Computed values

Stillinger-Weber (force field) run on zinc-blende CdSe [F-43m], at 8 GPa finished: volume = 24.4 Å³ per atom [observed: CdSe (P63mc) at ambient pressure: volume = 28.05 Å³/atom (diffraction)]